{"compound": "orthorhombic YSc3Ge4", "space_group": "Pmm2", "method": "r2SCAN", "spin polarisation of the current, negative for the minority spin [%]": 0.0, "lowest plasma frequency of any direction [eV]": 2.00, "highest plasma frequency of any direction [eV]": 5.68, "resistivity times mean free path [10⁻¹⁶ Ω m²]": 16.9, "product of resistivity and mean free path along the best axis [10⁻¹⁶ Ω m²]": 7.6, "resistivity times mean free path, along the worst axis [10⁻¹⁶ Ω m²]": 62.1}
{"compound": "hexagonal ordered W0.5Mo0.5Te2", "space_group": "P-6m2", "method": "r2SCAN", "mean electron mass [m_e]": 0.51}
{"compound": "monoclinic Li5BiO5", "space_group": "C2/m", "lab value": "Li5BiO5 (Cm): volume 10.52 Å³/atom (diffraction)", "method": "HSE06", "volume [Å³/atom]": 10.4}
{"compound": "orthorhombic Tl2Ag2SiS4", "space_group": "Ibam", "method": "r2SCAN+rVV10", "density [g/cm³]": 6.23, "cohesive energy [eV/atom]": 3.65}